DFT results

GGA-PBEsol predicts that a platinum substitutional on germanium (site 2 of 3) in CaGeO₃ wollastonite (P-1) (1 out of 6) has a theoretical width of the largest electronic gap close to E_F of 1.913 eV and a theoretical energy gap between occupied and unoccupied states of 0.270 eV. SCAN0 predicts that an arsenic substitutional on selenium in monoclinic Fe1 Rb1 Se2 (C2/c) (1 out of 16) (remark: doubtful) has a theoretical width of the largest electronic gap close to E_F of 2.015 eV and a theoretical energy gap between occupied and unoccupied states of 2.015 eV. r²SCAN gives monoclinic Cd4 Hg1 Te6 Zn1 (Cm) a theoretical width of the largest electronic gap close to E_F of 0.821 eV and a theoretical energy gap between occupied and unoccupied states of 0.821 eV. HSE predicts that monoclinic Al3 As3 Ga5 P5 (Pm) has a theoretical width of the largest electronic gap close to E_F of 1.148 eV and a theoretical energy gap between occupied and unoccupied states of 1.148 eV. GW (G₀W₀@r2SCAN) gives a neutral Cd interstitial in MgCd3SeTe3 (R3m) (32-atom cell) a theoretical width of the largest electronic gap close to E_F of 0.447 eV and a theoretical energy gap between occupied and unoccupied states of 0.440 eV. GGA-PBEsol gives a zinc substitutional on gallium in chalcopyrite CuGaS₂ (I-42d) (1 out of 8) (remark: doubtful) a theoretical width of the largest electronic gap close to E_F of 0.809 eV. Experimentally, undoped CuGaS2 (I-42d) has a band gap of 2.43 eV. RS-DDH gives Mo substituting for Al in zinc-blende AlP (F-43m) (1 in 27) (remark: doubtful) a theoretical width of the largest electronic gap close to E_F of 0.961 eV, a theoretical energy gap between occupied and unoccupied states of 0.961 eV and a net spin magnetization integrated over the cell of 1 μ_B. In experiments on undoped AlP (F-43m), the band gap is 2.45 eV (300 K, indirect absorption edge). HSE predicts that a neutral nickel-site vacancy in monoclinic La2 Ni1 O6 Zn1 (C2/m) (40-atom supercell) (remark: doubtful: a hybrid seldom loses a moment, so this one has probably kept a false state from its start) has a theoretical width of the largest electronic gap close to E_F of 0.635 eV, a theoretical energy gap between occupied and unoccupied states of 0.000 eV, a net spin magnetization integrated over the cell of 0.000 μ_B and a largest single-site spin moment (m_max) of 0.533 μ_B. HSE gives a cadmium substitutional on zinc (site 1 of 3) in monoclinic Cu6 S8 Se4 Sn3 Zn3 (Cm) (1 out of 6) a theoretical width of the largest electronic gap close to E_F of 1.015 eV and a theoretical energy gap between occupied and unoccupied states of 1.015 eV. HSE predicts that a vanadium substitutional on molybdenum in tetragonal Mo2 Nd1 O8 Tl1 (P4/nnc) (1 out of 4) (remark: doubtful) has a theoretical width of the largest electronic gap close to E_F of 3.902 eV. HSEsol predicts that As substituting for P (site 5 of 6) in GaAl6NP6 (Cm) (1 in 18) has a theoretical width of the largest electronic gap close to E_F of 1.459 eV and a theoretical energy gap between occupied and unoccupied states of 1.459 eV. HSE12s gives an aluminum substitutional on nickel in 2H-BaNiO₃ (P6₃/mmc) (1 out of 6) a theoretical width of the largest electronic gap close to E_F of 2.864 eV, a theoretical energy gap between occupied and unoccupied states of 0.550 eV, a net spin magnetization integrated over the cell of 1 μ_B and a largest single-site spin moment (m_max) of 0.189 μ_B. HSE gives orthorhombic Br2 Li5 N1 (Immm) a theoretical width of the largest electronic gap close to E_F of 3.335 eV and a theoretical energy gap between occupied and unoccupied states of 3.335 eV. r2SCAN50 predicts that zinc-blende CdS (F-43m) has a theoretical width of the largest electronic gap close to E_F of 4.582 eV and a theoretical energy gap between occupied and unoccupied states of 4.582 eV. When it is measured, the band gap is 2.4 eV (sphalerite). rev-vdW-DF2 predicts that neutral germanium on the tellurium site (site 8 of 8) in triclinic Bi3 Ge2 Sb1 Te8 (P1) (28-atom supercell) has a theoretical width of the largest electronic gap close to E_F of 0.384 eV and a theoretical energy gap between occupied and unoccupied states of 0.000 eV. HSEsol gives trigonal As2 Sn2 Te5 (P-3m1) a theoretical width of the largest electronic gap close to E_F of 0.282 eV and a theoretical energy gap between occupied and unoccupied states of 0.282 eV.